Simulation summary

Calculations on BiSb3S4Te2 (Cm) (+2% uniaxial strain along [010], other dimensions held) with r²SCAN+D3(BJ) yield a calculated energy gap of 0.75 eV. With HISS, we obtain for AlAuTe4Zn2 (I-42m, no. 121) a calculated energy gap of 2.09 eV. Calculations on AlGa2NP2 (Imm2, no. 44) (at 4 GPa) with r²SCANh yield a calculated energy gap of 1.31 eV. With HSE06, we obtain for ordered In0.25Al0.75N (P3m1, no. 156) (+0.8% (0001) biaxial strain) a calculated energy gap of 2.64 eV. With PBEsol+D3(BJ), we obtain for InGaBi2 (Pmm2) a calculated energy gap of 0.00 eV. Calculations on ordered Mg0.25Cd0.75Te (P3m1, no. 156) with PBEsol yield a calculated energy gap of 0.97 eV. Calculations on ordered Mg0.875Cd0.125O (Pmmm, no. 47) (at the lattice parameters of Mg7ZnO8) with DD-r²SCANH yield a calculated energy gap of 6.67 eV. With HSE06, we obtain for Al3Pt2Y (P6/mmm, no. 191) a calculated energy gap of 0.00 eV. With TASK, we obtain for CaO2 (Cmcm, no. 63) (-3% (001) biaxial strain) a calculated energy gap of 4.10 eV. As measured, unstrained HgSe (F-43m) has a band gap of 0.0 eV (zero-gap material). With HSE06, we obtain for zinc-blende HgSe (F-43m) (-2% biaxial strain in the (111) plane) a calculated energy gap of 0.00 eV. With N12, we obtain for AlCo2La2Si (P4mm, no. 99) a calculated energy gap of 0.00 eV. With HSE06, we obtain for CsF7LuSc (Amm2, no. 38) a calculated energy gap of 8.32 eV. With HSE06, we obtain for Al6As5Sb (P3m1) a calculated energy gap of 1.35 eV. With PBEsol, we obtain for Ag2S2Sr (I4_1/amd, no. 141) (ε_[110] = -2%, uniaxial) a calculated energy gap of 1.76 eV. Calculations on SrAu2AgAl2 (P-3m1) with OFR2 yield a calculated energy gap of 0.00 eV. Calculations on ordered SrS0.2Se0.8 (I4/mmm, no. 139) (at 1 GPa) with DD-r²SCANH yield a calculated energy gap of 3.83 eV. With r²SCAN-L, we obtain for Mg2O4Zr (Pbam, no. 55) a calculated energy gap of 3.96 eV. Calculations on Br5I3Mg2V2 (Cm, no. 8) with GW (G0W0 from r²SCAN) (remark: not the ground state) yield a calculated energy gap of 3.65 eV. Experimentally, NaSbTe2 (alloy, Fm-3m) has a band gap of 0.47 eV. Calculations on NaSbTe2 (P4mm, no. 99) with HSE06 yield a calculated energy gap of 0.31 eV. With PBEsol, we obtain for Br5Cs4Tl (I4, no. 79) (+1% (001) biaxial strain) a calculated energy gap of 3.85 eV. Calculations on Cr2La2O3Te2 (I4/mmm, no. 139) with PBEsol+DMFT (remark: not the ground state) yield a calculated energy gap of 0.00 eV. Calculations on BrNaO6Ra2 (Fm-3m, no. 225) (at the lattice parameters of NaRa2O6I) with HSE06 yield a calculated energy gap of 2.68 eV. With HSE06, we obtain for GaS2ScSeTeZn (P1, no. 1) a calculated energy gap of 2.69 eV. Experimentally, Al2GaN3 (alloy, P63mc) has a band gap of 4.87 eV (film, optical transmittance and reflectance). With HSE06, we obtain for Al2GaN3 (P-3m1, no. 164) (applied [0001]–[1-100] shear of +3.6%) a calculated energy gap of 3.97 eV.